When ilmenite MgSnO3 (at a pressure of 2.5 GPa) is calculated with GGA-PBE, the volume per atom is 11.8 Å3/atom. When SrPbZr2O6 (I-42m) is calculated with SevenNet-l3i5 (machine-learned potential), the lowest optical phonon frequency at Γ (imaginary shown as negative) is -96.77 cm-1. When Al4O5 (Cmcm) is calculated with GGA-PBEsol, the volume per atom is 10.3 Å3/atom. When BaSrTi2O6 (P4mm) is calculated with CHGNet 0.3.0 (machine-learned potential), the volume per atom is 12.9 Å3/atom. We ran GGA-PBEsol on β-Si3N4 (at a pressure of 16 GPa) and found that its lowest optical phonon frequency at Γ (imaginary shown as negative) is 159.6 cm-1. We ran PBE+U on Li2NiMn3O8 (R-3m) and found that its maximum local spin moment is 3.160 μ_B. As measured, LiNi0.5Mn1.5O4 (P4332) has an ordered moment of 2.8 μB (for Mn, at 5 K, by neutron diffraction, on a powder). When SiC (P3m1, #156) is calculated with non-SCC DFTB (tight binding), the polycrystalline shear modulus in the Voigt-Reuss-Hill approximation is 186.4 GPa, the VRH Young's modulus is 425.3 GPa and the structural energy difference relative to the P63mc form is 1.12 meV atom⁻¹. Measurements on SiC (phase not stated) find a shear modulus of 168 GPa (298 K). Measurements on SiC (α, P63mc) find a Young's modulus of 490 GPa (single crystal, whisker, tensile modulus along whisker axis). We ran GGA-PBEsol on CsRb5Au2Ge8 (Pmm2) (-2.4% biaxial strain in the (001) plane, other dimensions held) and found that its electron effective mass m* is 0.60 m0. When Li2FeO3 (C2/m, #12) (+2% biaxial strain parallel to (001), zero out-of-plane strain) is calculated with vdW-DF (remark: doubtful: the average over energy may be far from the value at the Fermi level itself, and can even change the other way), the near-EF spin polarization is -99.74 %. When Ge3C (P-4m2, #115) is calculated with GGA-PBE, the volume per atom is 17.6 Å3/atom. We ran GGA-PBEsol on Pt2PdNiSi4 (Pm, #6) ((001) biaxial strain, ε = +2%) and found that its longest Si–X distance (X = first-shell neighbor) is 2.764 Å and its lattice strain Δd/d0 of the (001) planes is -1.960 %. When Bi2Sb4Se2Te7 (C2/m, #12) (ε_[010] = +1.6%, uniaxial) is calculated with PBE+D3(BJ), the longest Sb–X distance (X = first-shell neighbor) is 3.102 Å and the mean lateral strain ε_lat is -0.542 %. We ran GGA-PBE on Co2Ni3Si10 (R-3m) (-1.6% biaxial strain in the (0001) plane) and found that its near-Fermi-level density of states (DOS, window half-width ≈ 0.4 eV) is 0.207 states/eV per atom. When Ba2PSbO6 (Fm-3m, #225) is calculated with LDA, the electron effective mass m* is 0.40 m0. When HfWCN (R3m, #160) is calculated with MACE-MPA-0 (machine-learned potential), the polycrystalline shear modulus in the Voigt-Reuss-Hill approximation is 115.1 GPa, the VRH Young's modulus is 303.8 GPa, the second-order elastic constant C11 is 435.0 GPa, the second-order elastic constant C12 is 221.9 GPa, the second-order elastic constant C13 is 206.4 GPa and the second-order elastic constant C33 is 388.4 GPa. When InAlAsSb (Pmm2) is calculated with HSE06, the calculated direct gap Eg,dir is 0.665 eV.